Simulation summary

We ran PET-OMat-S+D3(BJ) (machine-learned potential) on a neutral Cd vacancy (next to 4 S) in Cd6S4SeTe (R3) (24-atom cell, from the pure elements) and found that its formation energy E_f is 3.8 eV.
We ran PBEsol on V3Mo2Pd (P4/mmm) and found that its elastic stiffness c33 is 368.7 GPa, its elastic stiffness c44 is 45.39 GPa, its ν_VRH is 0.363, its polycrystalline longitudinal sound velocity is 5.971 km s⁻¹, its polycrystalline transverse sound velocity is 2.772 km s⁻¹ and its Debye temperature from elastic constants is 385.1 K.
When MgCuP (P63mc) is calculated with AM05 (remark: doubtful), the conduction-band effective mass is 0.33 m_0.
When a substitutional Ca impurity at the Li site (site 1 of 2) in hexagonal LiO (1 out of 36) is calculated with optB88-vdW (remark: doubtful: it includes the strain energy of another functional's geometry), the substitutional energy is -0.5 eV.
When Ru2IrO6 (P-3m1) is calculated with SevenNet-l3i5 (machine-learned potential) (remark: without LO-TO splitting), the ω_max(Γ) is 626 1/cm.
When L12 MnPt3 (Pm-3m) is calculated with HISS, the DOS within ~0.4 eV of E_F is 0.373 states/eV per atom, the spin polarization around the Fermi energy is 9.16 % and the max. atomic spin moment m_s is 4.395 μB. As measured, it has an ordered moment of 3.6 μB (for Mn).
When TiTaNb (I4mm) is calculated with MGGAC, the calculated electronic band gap is 0.0 eV.
When a neutral missing C atom (next to 5 Ti and 1 V) in Ti2VC2 (C2/m) (30-atom supercell) is calculated with PBEsol (remark: doubtful: the average over energy may be far from the value at the Fermi level itself, and can even change the other way), the DOS within ~0.4 eV of E_F is 0.620 states/eV per atom.
We ran PBEsol on a neutral W vacancy (next to 5 V and 9 W) in V3W5 (P4/mmm) (32-atom cell) and found that its DOS within ~0.4 eV of E_F is 0.724 states/eV per atom.
We ran r²SCAN on a substitutional Nb impurity at the In site in Pd3In (Pm-3m) (1 out of 8) and found that its DOS within ~0.4 eV of E_F is 0.588 states/eV per atom.
When Rb3TaS2Se2 (Fmm2) is calculated with r²SCAN, the conduction-band effective mass is 1.06 m_0.
We ran r²SCAN on Pd2Au5Ag (Pbam) and found that its DOS within ~0.4 eV of E_F is 0.315 states/eV per atom.
We ran PBEsol on MnNi3Ga (C2/c) and found that its smallest interatomic separation is 2.450 Å.
We ran PBEsol on Hf4Al3 (Cmmm) and found that its DOS within ~0.4 eV of E_F is 0.493 states/eV per atom.
We ran PBEsol on ordered Cs0.5K0.5ZnSb (C2/m) and found that its calculated electronic band gap is 0.5 eV.
We ran r²SCAN on a WPt4Cu3(100) slab (I4/mmm) (thickness t = 9.7 Å) and found that its mean nearest-neighbor separation is 2.613 Å, its z_max − z_min of the slab's atomic positions is 7.969 Å and its smallest interatomic separation is 2.556 Å.